Within PET-OMAD-S (machine-learned potential), GaAl2N2As [P21] is found to have a formation energy per atom of -0.7 eV/atom. orthorhombic InGa2P3 [Cmc2_1] (+2.4% (100) biaxial strain, out-of-plane dimension fixed) was studied in DFT-r2SCAN, where its avg. NN distance rNN equals 2.429 Å, its min. P–1NN distance equals 2.397 Å and its longest P–neighbour distance in the first coordination sphere equals 2.602 Å. Within HSE06+D3(BJ), rhombohedral Bi3InS6 [R3m] ((0001) biaxial strain, ε = +3%) is found to have a V/N of 25 Å^3/atom. Within DFT-r2SCAN, monoclinic Au2CdGeS3Te [Cm] is found to have a formation energy per atom of -0.2 eV/atom. Within DFT-HSE06, tetragonal EuNiZnAl2 [I4mm] is found to have a V/N of 19 Å^3/atom. Within DFT-PBEsol, rock salt ZnO is found to have a V/N of 10 Å^3/atom. Experimentally, ZnO (P63mc) has a volume of 11.80 Å³/atom (diffraction). Within r2SCAN+D3(BJ), PH2F3 [Cmcm] (at 0.5 GPa) (remark: doubtful: it relaxed to a cell whose proportions differ from the given one's by over 8%) is found to have a V/N of 11 Å^3/atom. Within DFT-HSE06, orthorhombic Cu2SiS2Se [Imm2] is found to have a calculated VBM–CBM gap of 1.3 eV. Within r2SCAN+SOC, orthorhombic TaV2Ge6 [C222] is found to have a calculated VBM–CBM gap of 0.0 eV. ScFeB2O6 [R-3] was studied in DFT-r2SCAN (remark: not the ground state), where its calculated VBM–CBM gap equals 1.7 eV. tetragonal Ta2AgAl [I4/mmm] was studied in EAM (force field) (remark: doubtful: it relaxed to a cell whose proportions differ from the given one's by over 8%), where its elastic tensor component C11 equals 163.8 GPa, its elastic tensor component C12 equals 223.4 GPa, its elastic tensor component C13 equals 91.96 GPa, its elastic tensor component C33 equals 176.2 GPa and its elastic tensor component C44 equals 38.45 GPa. tetragonal Zn3SeTe2 [P-4m2] was studied in r2SCANh, where its calculated VBM–CBM gap equals 2.1 eV. monoclinic Ag2ZnSiSe2S2 [Pc] was studied in DFT-PBEsol, where its V/N equals 22 Å^3/atom. cubic KNa2As [Fm-3m] was studied in PET-OMat-S (machine-learned potential), where its speed of sound (longitudinal, polycrystalline) equals 3.649 km s⁻¹, its transverse elastic wave velocity in the polycrystal equals 2.061 km s⁻¹ and its Debye temperature from elastic wave velocities equals 230.9 K. GeSiO4 [Cmmm] (-2% biaxial strain in the (001) plane) was studied in BLYP+D3, where its calculated smallest valence-to-conduction band gap at the same k-point equals 3.319 eV. tetragonal IrSi2 [I4/mcm] was studied in PET-OMat-S (machine-learned potential), where its bulk modulus B equals 198 GPa. cubic MgNbOsGa [F-43m] was studied in DFT-HSE06, where its unit cell dimension a equals 6.254 Å, its crystallographic density Dx equals 10.24 g/cm^3 and its avg. NN distance rNN equals 2.708 Å. Within PBEsol+SOC, cubic FrCdCl3 [Pm-3m] (+0.75% [110]/[001] shear strain) is found to have a calculated smallest valence-to-conduction band gap at the same k-point of 1.837 eV. cubic Ca2VO4 [Fd-3m] was studied in PET-OMat-S (machine-learned potential), where its V/N equals 14 Å^3/atom. cubic MgRhPdGa [F-43m] was studied in BEEF-vdW, where its electronic DOS in a window of about ±0.2 eV centered on the Fermi energy equals 0.447 states/eV per atom, its average vF equals 5.155 10⁵ m/s, its direction-averaged Drude plasma frequency equals 5.462 eV and its (ρλ)_avg over directions equals 11.86 10⁻¹⁶ Ω m². Within DFT-r2SCAN, ZrGeO4 [Cmmm] (-2.25% uniaxial strain along [100]) is found to have a longest O–neighbour distance in the first coordination sphere of 2.114 Å and an average Poisson strain of 0.543 %. AlB2N3 [P-4m2] (at 3 GPa) was studied in DFT-HSE06, where its V/N equals 7 Å^3/atom. tetragonal TiV2Si2 [P4/mbm] was studied in DFT-r2SCAN, where its crystallographic density Dx equals 5.045 g/cm^3, its avg. NN distance rNN equals 2.430 Å, its unit cell dimension a equals 6.484 Å, its lattice parameter c equals 3.224 Å and its mean V-site bond distance (CN = 6) equals 2.507 Å. FeB-type TiSi was studied in DFT-r2SCAN, where its unit cell dimension a equals 6.505 Å, its unit-cell parameter b equals 3.634 Å, its lattice parameter c equals 4.988 Å, its crystallographic density Dx equals 4.279 g/cm^3, its avg. NN distance rNN equals 2.476 Å and its min. Ti–1NN distance equals 2.562 Å. As measured, it has a = 6.55, b = 3.64, c = 4.99 Å (published cell of synthetic TiSi, on the paper's own axes) and a density of 4.24 g/cm³ (yeite, FeB type, single crystal, calculated from EBSD cell and empirical formula).